DFT results

Cs₂InH₅ (P4/mmm, tetragonal)
functional: DFT (LDA)
computed bandgap: 1.23 eV

CdSnSSe (Pmm2, orthorhombic), pressure: 2 GPa
functional: r2SCAN+rVV10
computed bandgap: 0.00 eV

SrCu₂O₂ (I4₁/amd, tetragonal), (110) in-plane biaxial strain of +1%
functional: DFT-PBEsol
computed bandgap: 1.60 eV
experimental value: SrCu2O2 (I41/amd): band gap 3.2 eV (p-type)

CrNi₅C₂N₂ (Cm, monoclinic), pressure: 3 GPa
functional: DFT (LDA)
computed bandgap: 0.00 eV

LiTaPtZn (F-43m, cubic)
functional: LAK
computed bandgap: 1.33 eV

HfNbCS (P3m1, trigonal)
functional: r2SCAN-L
computed bandgap: 0.00 eV

CaZrO3 (Cmcm)
functional: HSE06@PBE
computed bandgap: 5.55 eV

KSbI₄ (C2/m, monoclinic), (100) in-plane biaxial strain of +1.5%
functional: TM
computed bandgap: 1.49 eV

SbF₃ (P6₃, hexagonal), pressure: 4 GPa
functional: HSE12
computed bandgap: 5.96 eV
experimental value: SbF3 (Ama2) at ambient pressure: optical gap 4.3 eV (UV-vis-NIR absorption edge)

rock-salt RbF (Fm-3m, cubic), uniaxial strain ∥ [110]: -1%
functional: HSEsol
computed bandgap: 7.61 eV
experimental value: unstrained RbF (Fm-3m): band gap 10.0 eV (approximate value)

FeCo₇ (Fm-3m, cubic), (001) in-plane biaxial strain of -1%
functional: DFT-PBEsol
computed bandgap: 0.00 eV

Fe8Co4GaGe3 (P-43m)
functional: HISS
computed bandgap: 0.00 eV

InNbO₄ (P2/c, monoclinic), (001) in-plane biaxial strain of +1%
functional: DD-RSH-CAM
computed bandgap: 5.77 eV

Nb₄VC₃ (P6₃/mmc, hexagonal)
functional: DFT-r2SCAN
computed bandgap: 0.00 eV

Co₃AgCu₄ (Pmm2, orthorhombic)
functional: DFT-HSE06
computed bandgap: 0.00 eV

SeO₃ (P-42₁c, tetragonal), pressure: 2 GPa
functional: DD-RSH-CAM
computed bandgap: 6.39 eV